Calculated properties

PbAl2ZrSe6 [I-42m] was studied in DFT-PBE, where its crystal density equals 5.948 g/cm^3, its mean NN distance equals 2.623 angstrom, its a equals 6.736 angstrom, its c lattice constant equals 10.17 angstrom and its mean Pb-site bond distance (CN = 12) equals 3.500 angstrom.
ZrSi3O8 [P2/m] was studied in DFT-PBEsol, where its computed band gap equals 1.26 eV.
Within PW91, Fe3GaB [Pm-3m] (treated as non-magnetic) is found to have an energy difference E − E(FM start) of 185.7 meV per Fe atom.
MgSnO2 [Imma] (-2.4% uniaxial strain along [010]) was studied in PET-OMAD-S+D3(BJ) (machine-learned potential), where its V/N equals 15.1 Å3/atom.
Within DFT (LDA), In5Bi3 [I4/mcm] (-2% [110] uniaxial strain) (remark: doubtful) is found to have a strain energy Es of 1.874 meV/atom.
Within rigid-ion Morse (force field), titanium orthosilicate [P2] is found to have a B0 of 18 GPa.
Within DFT-PBE, NbWSe4 [P-6m2] (on the lattice of NbWS4) is found to have a DOS within ~0.2 eV of EF of 0.469 states/eV per atom.
Within DFT-r2SCAN, Sn2Ge2SeTe3 [Cm] (+1.5% [001] uniaxial strain) is found to have a d_max from Ge to its first coordination shell of 3.438 angstrom.
KLa2TaO6 [P21/c] was studied in DFT-PBEsol (remark: doubtful), where its directional harmonic mean hole mass ⟨1/mh*⟩⁻¹ equals 3.247 m_e.
Ga2AlP3 [Imm2] was studied in HSE06@PBE, where its computed band gap equals 2.37 eV.
Within DFT-PBEsol, ilmenite-type manganese metastannate (uniaxial ε_[1-100] = +1.5%, ε⊥ = 0) is found to have a maximum local spin moment of 4.312 μB, a strain energy Es of 2.050 meV/atom and a tension-positive uniaxial stress of 3.941 GPa.
SbGaSe2Te [C2/m] (+3% (100) biaxial strain) was studied in PBE+D3(BJ), where its V/N equals 26.0 Å3/atom.
monoclinic aluminum niobate (uniaxial ε_[001] = +1%, ε⊥ = 0) was studied in DFT-PBE (remark: doubtful), where its directional harmonic mean hole mass ⟨1/mh*⟩⁻¹ equals 2.946 m_e.
NiAl5 [C2/m] (+4.5% (001) biaxial strain) was studied in rSCAN, where its DOS within ~0.2 eV of EF equals 0.403 states/eV per atom.
M'-lutetium tantalate [P2/c] was studied in PET-OMat-S+D3(BJ) (machine-learned potential), where its V/N equals 11.8 Å3/atom. When it is measured, the volume is 11.92 Å³/atom (diffraction).
Within PET-OMat-S (machine-learned potential), hafnium titanate [P2/c] (+0.8% (001) biaxial strain) is found to have a strain energy Es of 1.516 meV/atom and an average in-plane stress (tensile positive) of 2.654 GPa.
GeBi3SbSe7 [P3m1] was studied in DFT-PBE (remark: doubtful: the gap is so narrow that the bands may be inverted), where its directional harmonic mean hole mass ⟨1/mh*⟩⁻¹ equals 0.152 m_e.
full-Heusler Co2MnGa (-1.5% [110] uniaxial strain) was studied in DFT-PBE, where its crystal density equals 8.675 g/cm^3, its mean NN distance equals 2.461 angstrom, its shortest Ga–X distance (X in the first shell) equals 2.461 angstrom, its d_max from Ga to its first coordination shell equals 2.480 angstrom and its average transverse strain equals 0.477 %.
CdO [Fm-3m] was studied in PET-OMat-S (machine-learned potential), where its isotropic shear modulus μ (Hill approximation) equals 42.26 GPa, its Young's modulus E in the Hill approximation equals 113.7 GPa, its elastic tensor component C11 equals 174.8 GPa, its elastic tensor component C12 equals 96.48 GPa, its elastic tensor component C44 equals 44.48 GPa and its Voigt-Reuss-Hill Poisson ratio ν_VRH equals 0.345.
Within revPBE, AgLiO [P4/mmm] is found to have a DOS within ~0.2 eV of EF of 0.105 states/eV per atom.
Zn4S3Se [P3m1] (+1% uniaxial strain along [0001]) was studied in PET-MAD-S 1.6 (machine-learned potential), where its V/N equals 20.5 Å3/atom.
nickel oxide [P4/nmm] was studied in DFT (LDA), where its DOS within ~0.4 eV of EF equals 0.907 states/eV per atom and its maximum zone-centre phonon frequency ω_max of the modelled cell equals 637.1 1/cm.
Mg2SnSiO6 [R3] (+2.25% (10-10) biaxial strain) was studied in DFT-PBE, where its c lattice constant equals 14.09 angstrom, its crystal density equals 4.555 g/cm^3, its mean NN distance equals 1.906 angstrom, its shortest Mg–X distance (X in the first shell) equals 2.026 angstrom, its d_max from Mg to its first coordination shell equals 2.364 angstrom and its lattice strain Δd/d0 of the (10-10) planes equals -1.264 %.
Within DFT-PBEsol, Na5Cl4Br [R-3m] (+1.2% biaxial strain in the (0001) plane) is found to have an effective mass of electrons of 0.37 m_e.